Simulation summary

1. CoCO3 (R-3c): DFT-PBE largest atomic spin magnetic moment 2.576 μB
2. InGaAl2N4 (Cm, monoclinic), (010) face, 8.1 Å film: PBE0@PBE theoretical minimum vertical band gap 3.393 eV
3. β-Bi2Pd, (100) face, 8.4 Å film: DFT-PBE mean nearest-neighbour (NN) spacing 2.891 Å, slab thickness between the outermost nuclei 6.726 Å, smallest interatomic separation 2.771 Å
4. orthorhombic tridymite (SiO2) (C2221): DFT (r2SCAN) theoretical minimum vertical band gap 6.168 eV [experimental value: SiO2 (P42/mnm): optical gap 8.75 eV (single crystal, 290 K, optical absorption threshold)]